GGA-PBEsol gives MoW₂Si₆ [C2/m, No. 12] (-0.75% [100] uniaxial strain) an a of 8.387 Å, a unit-cell edge length b of 3.203 Å, a lattice parameter c of 9.604 Å, a density ρ of 8.780 g/cm3, a mean distance to the closest neighbouring atom of 2.580 Å and a smallest first-neighbour distance of silicon of 2.570 Å.
GGA-PBEsol gives LiW2O4 [Fd-3m] (at 3 GPa) an a of 8.258 Å, a density ρ of 10.35 g/cm3 and a mean distance to the closest neighbouring atom of 1.855 Å.
GGA-PBE predicts that Al₁₁Mn₄ [P1̄, No. 2] ((100) biaxial strain, ε = +2.4%) has an a of 4.971 Å, a unit-cell edge length b of 5.166 Å, a lattice parameter c of 8.979 Å, a density ρ of 3.935 g/cm3, a mean distance to the closest neighbouring atom of 2.473 Å and a smallest first-neighbour distance of aluminum of 2.385 Å. Measurements on Al11Mn4 (P-1) find a = 5.088, b = 8.844, c = 5.056 Å (single crystal, 295 K, single-crystal XRD, on the paper's own axes).
GGA-PBE predicts that Sn₂CoAu₅ [Pmm2, No. 25] (at a pressure of 2.5 GPa) has an a of 4.496 Å, a unit-cell edge length b of 5.938 Å, a lattice parameter c of 5.513 Å, a density ρ of 14.46 g/cm3, a mean distance to the closest neighbouring atom of 2.816 Å and an average Au-site bond length (12 nearest neighbors) of 2.977 Å.
GGA-PBE predicts that MnRu₃O₈ [C2/m, No. 12] has an a of 9.024 Å, a unit-cell edge length b of 6.097 Å, a lattice parameter c of 4.514 Å, a density ρ of 6.500 g/cm3, a mean distance to the closest neighbouring atom of 1.931 Å and a ∠(a, c) of the conventional cell of 90.12 deg.
r2SCAN+D3(BJ) predicts that Sn₅CdMg₂O₈ [Pm, No. 6] (at a pressure of 2 GPa) has an a of 7.967 Å, a unit-cell edge length b of 3.551 Å, a lattice parameter c of 9.423 Å, a density ρ of 5.675 g/cm3, a mean distance to the closest neighbouring atom of 2.082 Å and a smallest first-neighbour distance of cadmium of 2.260 Å.
GGA-PBEsol predicts that SnHfSe₄ [P4̄m2, No. 115] (at a pressure of 1.5 GPa) has an a of 4.529 Å, a lattice parameter c of 6.954 Å, a density ρ of 7.136 g/cm3, a mean distance to the closest neighbouring atom of 2.636 Å, a smallest first-neighbour distance of hafnium of 2.585 Å and a longest Hf–X distance (X = first-shell neighbor) of 2.585 Å.
r²SCAN predicts that WZrK₂O₆ [P4/mmm, No. 123] (at a pressure of 3 GPa) has an a of 4.013 Å, a lattice parameter c of 8.129 Å, a density ρ of 5.697 g/cm3, a mean distance to the closest neighbouring atom of 2.122 Å, a smallest first-neighbour distance of potassium of 2.805 Å and a longest K–X distance (X = first-shell neighbor) of 2.907 Å.
rVV10 predicts that titanium disulphide [P6₃/mmc, No. 194] (-0.5% [0001] uniaxial strain) has an a of 3.376 Å, a lattice parameter c of 11.90 Å, a density ρ of 3.167 g/cm3, a mean distance to the closest neighbouring atom of 2.463 Å, a smallest first-neighbour distance of titanium of 2.463 Å and a longest Ti–X distance (X = first-shell neighbor) of 2.463 Å. When unstrained TiS2 (C6, P-3m1) is measured, the density is 3.27 g/cm³.
GGA-PBEsol predicts that Ni8GeSi7 [Pm] has an a of 5.567 Å, a unit-cell edge length b of 3.329 Å, a lattice parameter c of 10.35 Å, a density ρ of 6.399 g/cm3, a mean distance to the closest neighbouring atom of 2.273 Å and a ∠(a, c) of the conventional cell of 90.08 deg.
r²SCAN predicts that cobalt(II) tantalate [P4₂/mnm, No. 136] (spin-restricted) has an a of 4.681 Å, a lattice parameter c of 8.949 Å, a density ρ of 8.754 g/cm3 and a mean distance to the closest neighbouring atom of 1.973 Å. As measured, CoTa2O6 (trirutile, P42/mnm) has a = 4.73, c = 9.16 Å.
GGA-PBEsol predicts that Al₂GaN₃ [P3m1, No. 156] ((0001) biaxial strain, ε = -0.5%) has an a of 3.120 Å, a lattice parameter c of 15.21 Å, a density ρ of 4.292 g/cm3, a mean distance to the closest neighbouring atom of 1.902 Å, a smallest first-neighbour distance of aluminum of 1.894 Å and a longest Al–X distance (X = first-shell neighbor) of 1.899 Å.
GGA-PBE gives a freestanding sheet of cobaltous chloride an a of 3.551 Å, a mean distance to the closest neighbouring atom of 2.441 Å, a z_max − z_min of the atomic positions of 2.649 Å, a smallest first-neighbour distance of cobalt of 2.441 Å and a longest Co–X distance (X = first-shell neighbor) of 2.441 Å.
GGA-PBE predicts that V5CoSb3 [P63/mcm] has an a of 7.950 Å and a lattice parameter c of 5.204 Å.
GGA-PBE predicts that PdRuMn₆N₂ [P4/mmm, No. 123] ((001) biaxial strain, ε = +1.5%) (remark: doubtful) has an a of 3.937 Å, a lattice parameter c of 7.711 Å, a density ρ of 7.854 g/cm3, a mean distance to the closest neighbouring atom of 2.103 Å, a smallest first-neighbour distance of manganese of 1.924 Å and a longest Mn–X distance (X = first-shell neighbor) of 1.974 Å.
GGA-PBEsol gives NiPdSi₂ [Pmn2₁, No. 31] an a of 3.392 Å, a unit-cell edge length b of 5.363 Å, a lattice parameter c of 5.825 Å, a density ρ of 6.936 g/cm3, a mean distance to the closest neighbouring atom of 2.332 Å and a smallest first-neighbour distance of palladium of 2.330 Å.